DFT results

We ran r2SCAN on RuLa<sub>2</sub>P in #38 and found that its mean atomic volume is 24.0 Å^3/atom. We ran BEEF-vdW on monoclinic S1 Sc4 Se1 Te4 in Pm and found that its calculated energy gap is 0.75 eV. We ran HSE06 on MgZnSi2Sb3P in P1 (+1.6% uniaxial strain along [001], other dimensions held) and found that its calculated min. direct gap is 1.339 eV, its strain-induced change in total energy is 2.253 meV/atom and its uniaxial tensile stress (negative in compression) is 1.699 GPa. When Ni3AgAu2In6 in R-3 is calculated with HSE06, the DOS near E<sub>F</sub> (about ±0.4 eV) is 0.366 states/eV per atom, the maximum zone-centre phonon frequency ω<sub>max</sub> of the modelled cell is 219.0 cm^-1 and the ΔH<sub>mix</sub> relative to NiAuIn<sub>2</sub> (P-3m1) and NiAgIn<sub>2</sub> (P-3m1) is 2.062 meV/atom. We ran HSE06 on MnZrCa<sub>2</sub>O<sub>6</sub> in #225 (in the Sr<sub>2</sub>ZrMnO<sub>6</sub> lattice) and found that its calculated energy gap is 3.38 eV. We ran LDA on CdSe in #225 (P = 1 GPa) and found that its calculated energy gap is 0.00 eV. Experimentally, CdSe (phase not stated) at ambient pressure has a band gap of 1.74 eV (bulk material). When NiNa<sub>2</sub>Br<sub>5</sub> in #107 is calculated with PBEsol, the heat of formation is -0.98 eV/atom. We ran LAK on SrZn2SnSi in I4mm (remark: doubtful: it includes the strain energy of another functional's geometry) and found that its heat of formation is -0.23 eV/atom. We ran r2SCAN on CoCu<sub>2</sub>Ba<sub>2</sub>O<sub>2</sub>Se<sub>2</sub> in #139 (remark: doubtful: the run may have ended in a false, metastable or unconverged electronic or spin state) and found that its DOS near E<sub>F</sub> (about ±0.2 eV) is 0.256 states/eV per atom, its DOS spin polarization near E<sub>F</sub> is -70.45 % and its largest on-site spin moment is 2.387 μ_B. When Ti<sub>2</sub>ZrSe<sub>6</sub> in #148 (+1.5% equibiaxial strain in (0001)) is calculated with r2SCAN+D3(BJ) (remark: without LO-TO splitting), the maximum zone-center phonon frequency (no LO-TO splitting) is 275 cm^-1. When Li3N in Pm-3m (-2% uniaxial strain along [001]) is calculated with r2SCAN, the mean atomic volume is 14.2 Å^3/atom. As measured, unstrained Li3N (P6/mmm) has a volume of 11.36 Å³/atom (diffraction). We ran r2SCAN on Ru3Ir in P63/mmc and found that its mean atomic volume is 13.7 Å^3/atom.